Q: What does GGA-PBEsol give for K2Te (space group Fm-3m)?
A: The ν_H is 0.290, the aggregate compressional wave velocity V_P is 3.033 km s⁻¹, the shear sound speed (polycrystalline) is 1.650 km s⁻¹ and the elastic Debye temperature θ_D is 154.9 K.

Q: What does WC give for zinc-blende BP (space group F-43m) (+0.75% uniaxial strain along [111])?
A: The calculated lowest direct bandgap is 3.259 eV.
In experiments on BP (F-43m), the smallest direct gap is 4.25 eV (film, photo- and electroreflectance).

Task: estimate the r²SCAN result for K2O6BrCl (space group R3m).
Answer: volume per atom 16.4 Å³/atom

Q: What does r²SCAN give for SiC (space group P63/mmc)?
A: The density of states within about 0.2 eV of the Fermi energy is 0.074 states/eV per atom and the energy relative to wurtzite is 856.7 meV per atom.

Task: estimate the GW (G0W0@PBE) result for rock-salt PbTe (space group Fm-3m) (+0.5% biaxial strain in the (001) plane).
Answer: calculated lowest direct bandgap 1.083 eV
Measurements on unstrained PbTe (rocksalt, Fm-3m) find a smallest direct gap of 0.32 eV (300 K, direct).

Q: What does PET-OMat-S (machine-learned potential) give for VMoN2 (space group Imm2)?
A: The formation energy per atom is -0.87 eV/atom.

Task: estimate the LDA result for clausthalite (PbSe) (remark: doubtful: the gap is so narrow that the bands may be crossed or inverted).
Answer: calculated lowest direct bandgap 0.043 eV
In the lab, it shows a smallest direct gap of 0.29 eV (rocksalt, 300 K).

Task: estimate the GGA-PBEsol result for ordered In0.75Al0.25As (space group P-4m2).
Answer: G_H 28.62 GPa, Hill Young's modulus E_H 73.87 GPa, C11 103.2 GPa, C12 28.98 GPa, C13 45.76 GPa and C33 81.56 GPa